monoclinic NiFe (C2/m), -1.6% uniaxial strain parallel to [001]
functional: GGA-PBE
calculated bandgap energy: 0.00 eV

monoclinic Sn3Ge3N8 (Pm)
functional: HSE03
calculated bandgap energy: 1.86 eV

Co3PdSi4 (R3), +0.5% uniaxial strain along [0001]
functional: GGA-PBE
calculated bandgap energy: 0.00 eV

tetragonal TiNb3CN3 (P4/mmm)
functional: r²SCAN
calculated bandgap energy: 0.00 eV

gamma-copper(I) bromide
functional: PBE0
calculated bandgap energy: 2.39 eV
observed: band gap 2.94 eV (298 K)

tetragonal KNa2PS4 (I-42m)
functional: r²SCAN
calculated bandgap energy: 2.95 eV

rhombohedral Ge2TeSe (R3m), -3% biaxial (0001) strain at constant perpendicular cell length
functional: GGA-PBE
remark: doubtful: the gap is so narrow that the bands may be crossed or inverted
calculated bandgap energy: 0.14 eV

gallium antimonide, +4.5% isotropic strain within the (001) plane
functional: GGA-PBEsol
calculated bandgap energy: 0.00 eV
observed: unstrained GaSb (zincblende, F-43m): band gap 0.81 eV (4 K)

trigonal InScN2 (P3m1)
functional: GW (G0W0@PBE)
calculated bandgap energy: 2.04 eV

rhombohedral CrFeO3 (R32), +2.25% isotropic strain within the (11-20) plane
functional: GGA-PBE
calculated bandgap energy: 0.46 eV
observed: unstrained CrFeO3 (alloy, R-3c): band gap 1.67 eV (diffuse reflectance at room temperature)

Mg6AuAg (P4/mmm)
functional: GGA-PBEsol
calculated bandgap energy: 0.00 eV

B3NP2 (Imm2), +1% biaxial strain in the (100) plane
functional: HSE06@PBE
calculated bandgap energy: 1.44 eV

rhombohedral Ba2HgB2O6 (R-3m), pressurized to 7.5 GPa
functional: PBE+D3(BJ)
calculated bandgap energy: 1.80 eV

orthorhombic Be2ZnH6 (C222)
functional: HSE06@PBE
calculated bandgap energy: 6.56 eV

In2GaAl3N6 (Cm), +1.5% shear strain between [100] and [010]
functional: HSE06@PBE
calculated bandgap energy: 2.78 eV

CuGa5Se8 (P-42m)
functional: LDA
calculated bandgap energy: 0.41 eV

trigonal TiMoSe2Te2 (P3m1)
functional: r²SCAN+D3(BJ)
calculated bandgap energy: 0.00 eV

tetragonal Na2MnF4 (I4/mmm)
functional: GGA-PBEsol
remark: doubtful
calculated bandgap energy: 1.14 eV

BaTiO3 (Amm2), +1.2% biaxial strain in the (100) plane
functional: HSE
calculated bandgap energy: 3.99 eV
observed: unstrained BaTiO3 (tetragonal perovskite): band gap 3.2 eV (approximate value)

tetragonal Ca2BiTaO6 (I4/m)
functional: GGA-PBE
calculated bandgap energy: 2.41 eV

monoclinic In4S3Se3 (P2/m), -1.5% isotropic strain within the (001) plane
functional: r²SCAN+D3(BJ)
calculated bandgap energy: 0.52 eV

Nb2CN (P-3m1), +2% biaxial strain in the (0001) plane, other dimensions held
functional: GGA-PBEsol
calculated bandgap energy: 0.00 eV

cubic lead hafnate (Pm-3m)
functional: revPBE
calculated bandgap energy: 2.52 eV
observed: PbHfO3 (perovskite, Pbam): band gap 3.4 eV (optical measurement)

tetragonal PtCoNiSi6 (I4mm), pressurized to 6 GPa
functional: optB88-vdW
calculated bandgap energy: 0.00 eV